Ti2Rh3Cu, (10-10) film, parent-cubic {211} orientation, thickness of about 7 Å, with replacement of the outermost copper by manganese by r2SCAN → work function 3.94 eV
Ta4GaB(110) surface (P4/mcc), thickness t = 8.5 Å by SOGGA (remark: doubtful: it includes the strain energy of another functional's geometry) → surface energy 3.13 J/m²
W3Se5S (Cm) by MACE-MPA-0+D3(BJ) (machine-learned potential) → formation energy -0.65 eV per atom
C15 NbCo2 (Fd-3m) by PBEsol → volume 12.2 Å³ per atom [experiment: volume 12.95 Å³/atom (diffraction)]
dipotassium ditelluride(11-20) surface (P63/mmc), thickness t = 13.9 Å by HSE12 → electron affinity 2.67 eV
SrCaTi2O6 (Pmc21), substitutional phosphorus on the oxygen site (P_O) (site 4 of 4), 1 of 24 replaced by HSE06 → theoretical widest gap near the Fermi level 1.553 eV, theoretical gap between filled and empty levels 1.553 eV, net spin moment of the cell 1 μB, largest spin moment on one atom 0.449 μB
AuInSn (P63mc) by HSE06 → density of states within about 0.4 eV of the Fermi level 0.347 states/eV per atom
Y3GeTe2(010) surface (C2/m), thickness t = 19.0 Å by vdW-DF3-opt1 → density of states within about 0.2 eV of the Fermi level 0.418 states/eV per atom
Ir5Al6 (C2/m), substitutional tin on the aluminum site (Sn_Al) (12-fold site), 1 of 18 replaced by GAM → density of states within about 0.4 eV of the Fermi level 0.268 states/eV per atom
NaBiHf2O6 (R3), substitutional phosphorus on the oxygen site (P_O) (2-fold site), 1 of 18 replaced by r2SCAN → net spin moment of the cell 1 μB, largest spin moment on one atom 0.560 μB
Ca2RhIn8 (P4/mmm), neutral In vacancy (site 3 of 3), 33-atom cell, from the pure elements by PET-MAD-S 1.6 (machine-learned potential) → formation energy 1.10 eV
vanadyl molybdate (P4/n), substitutional zirconium on the molybdenum site (Zr_Mo), 1 of 4 replaced by PBEsol → lattice constant a 6.622 Å, lattice constant c 4.438 Å, mean distance from the doped site to its 4 nearest neighbours 1.948 Å, change in volume per atom 1.456 %